Within GGA-PBEsol, BaCs in C2/m, No. 12 ([010] axis strained uniaxially by +0.5%) is found to have an average DOS within approximately ±0.2 eV of the Fermi level of 1.445 states/eV per atom, a total energy per atom referenced to zero strain of 0.006 meV per atom and a σ_uniaxial (tensile > 0) of 0.023 GPa.
HfPtSe4 in P2/m (-3.6% biaxial strain in the (100) plane) was studied in PET-MAD-S 1.6+D3(BJ) (machine-learned potential), where its volume per atom equals 22 Å³ per atom.
Within HSE06@PBE, Ge₃Si₃N₈ in R3, No. 146 ((0001) biaxial strain, ε_∥ = +1.6%, ε_⊥ = 0) is found to have a calculated bandgap of 4.2 eV.
Zn3SiGe2N6 in C2/m was studied in GGA-PBEsol, where its volume per atom equals 9 Å³ per atom.
SnTiS₄ in P3m1, No. 156 was studied in PBE+D3(BJ), where its volume per atom equals 21 Å³ per atom.
KTaS3 in R3m was studied in PET-OMAD-S (machine-learned potential) (remark: doubtful), where its second-order elastic constant C44 equals 61.02 GPa, its Voigt-Reuss-Hill Poisson ratio ν_VRH equals 0.275, its polycrystalline P-wave velocity equals 5.581 km s⁻¹, its polycrystalline shear wave velocity equals 3.109 km s⁻¹ and its Debye temperature from elastic wave velocities equals 366.8 K.
Experiment gives Ni2ThH2 (P6/mmm) a volume of 10.25 Å³/atom (diffraction). Within LDA, Ni₂ThH₂ in P6/mmm, No. 191 is found to have a volume per atom of 11 Å³ per atom.
PbZrBa₂O₆ in Fm3̄m, No. 225 was studied in GGA-PBEsol, where its length of lattice vector a equals 8.449 Å, its D_calc equals 7.369 g/cm3, its average nearest-neighbour interatomic distance equals 2.262 Å, its shortest Ba nearest-neighbour distance equals 2.987 Å and its maximum first-shell bond length around barium equals 2.987 Å.